When As_Si in ScHf2Si2 (scandium hafnium silicide) (P4/mbm, tetragonal) (1/12 substitution) is calculated with r2SCAN meta-GGA, the density of states within about 0.4 eV of the Fermi level is 0.725 states/eV per atom.
We ran DFT (PBEsol) on Cu_Ni (site 2 of 4) in Co-Pd-Ni compound Co3PdNi4 (R3m, rhombohedral) (dopant: Cu, 6.25%) and found that its density of states within about 0.4 eV of the Fermi level is 1.233 states/eV per atom, its spin polarisation near the Fermi level is -61.93 %, its net spin moment of the cell is 30.39 μB and its largest spin moment on one atom is 1.827 μB.
We ran DFT-LDA on Ni_Co in Pt2Co2SiGe (P4mm, tetragonal) (dopant: Ni, 25%) (remark: doubtful) and found that its net spin moment of the cell is 0.000 μB and its largest spin moment on one atom is 0.000 μB.
When H_i^× in CoC4N2H8O4 (C2/m, monoclinic) (38-atom host supercell) is calculated with SCAN+rVV10, the net spin moment of the cell is 5 μB and the largest spin moment on one atom is 2.638 μB.
When Va_S^× (3-fold site) in Fe3S8 (iron sulfide) (R-3, rhombohedral) (S-rich limit, 33-atom supercell) is calculated with DFT (PBEsol), the formation energy is 2.01 eV.
We ran DFT (PBEsol) on the (001) surface of Ni8ZnSi2 (Immm) (5.3 Å film) and found that its density of states within about 0.2 eV of the Fermi level is 1.141 states/eV per atom, its spin polarisation near the Fermi level is -50.04 % and its largest spin moment on one atom is 0.453 μB.
We ran r2SCAN meta-GGA on the Ta-Mn compound Ta4Mn (I4/m, tetragonal) and found that its lattice constant a is 7.272 Å, its lattice constant c is 3.131 Å, its density is 15.62 g/cm³, its mean distance to the nearest neighbour is 2.683 Å and its shortest distance between two atoms is 2.683 Å.
We ran DFT (PBEsol) on a neutral Ta-on-Pt antisite in Ta4Pt (I4/m) (25-atom cell) and found that its density of states within about 0.4 eV of the Fermi level is 0.764 states/eV per atom.
We ran PET-MAD-S 1.6 (machine-learned potential) on the Ru-Zn-Al compound Ru2ZnAl3 (P4/mmm, tetragonal) and found that its volume is 13.6 Å³/atom.
We ran HSE06 hybrid DFT on the (001) perovskite ScVO3 surface (10.0 Å slab) and found that its ionization potential is 4.90 eV.
We ran r2SCAN+D3(BJ) on Y substituting for La (17-fold site) in La3Ru2Zn9 (C2/m) (1 in 6) and found that its substitution energy is -0.18 eV.
When Si substituting for As in InGa3P3As (R3m) (1 in 4) is calculated with MACE-MPA-0 (machine-learned potential), the substitution energy is 1.06 eV.
We ran r2SCAN+D3(BJ)-ATM on the Sc-Ag-Au-Al compound Sc6Ag5AuAl6 (P3, trigonal) and found that its formation energy is -0.47 eV/atom.
We ran vdW-DF2 on Cr2AlC (chromium aluminum carbide) (R3m, rhombohedral) and found that its density of states within about 0.4 eV of the Fermi level is 0.868 states/eV per atom.
When LaInPo2 (Amm2) is calculated with HSE12, the computed widest gap near the Fermi level is 0.469 eV and the computed gap between filled and empty levels is 0.469 eV.
We ran HSE12s on Sn_Zn in Y-Zn-Al compound Y2ZnAl (Amm2, orthorhombic) (1/6 substitution) and found that its density of states within about 0.4 eV of the Fermi level is 0.752 states/eV per atom.
We ran r2SCAN meta-GGA on Sb_Sn (10-fold site) in In-Au-Pd-Sn compound In3Au3PdSn2 (P3m1, trigonal) (1/8 substitution) and found that its substitution energy is 0.31 eV.
We ran r2SCAN+SOC on the (10-10) surface of HfTaN2 (hafnium tantalum nitride) (P-3m1, trigonal) (7.7 Å slab) and found that its surface energy is 1.77 J/m2.
When Va_Rb^× in RbSnCl3 (rubidium tin chloride) (R-3, rhombohedral) (30-atom host supercell) is calculated with DD-RSH-CAM, the computed widest gap near the Fermi level is 4.252 eV, the computed gap between filled and empty levels is 1.053 eV, the net spin moment of the cell is 1 μB and the largest spin moment on one atom is 0.155 μB.
Experimentally, YFe2Ge2 (I4/mmm) has a = 3.968, c = 10.463 Å (ThCr2Si2-type tetragonal, X-ray powder diffraction refinement). When YFe2Ge2 (yttrium iron germanide) (I4/mmm, tetragonal) is calculated with DFT (PBEsol), the lattice constant a is 3.940 Å and the lattice constant c is 9.967 Å.
When the (11-20) Al3BN2P2 surface (P3m1, trigonal) (6.6 Å slab) is calculated with r2SCAN+D3(BJ)-ATM, the surface energy is 0.83 J/m2.
We ran BEEF-vdW on the (110) surface of Ir2Co2NiAl5 (P2/m) (10.6 Å film) (remark: doubtful: it includes the strain energy of another functional's geometry) and found that its surface energy is 2.57 J/m2.
When Ge_Ga in Ba-Ga-Sn compound Ba2GaSn6 (Fm-3m, cubic) (1/4 substitution) is calculated with SCAN+rVV10 (remark: doubtful: it includes the strain energy of another functional's geometry), the substitution energy is 0.27 eV.
When Hg5Zn3Te8 (mercury zinc telluride) (P1, triclinic) is calculated with HSE06 hybrid DFT, the computed widest gap near the Fermi level is 0.576 eV and the computed gap between filled and empty levels is 0.576 eV.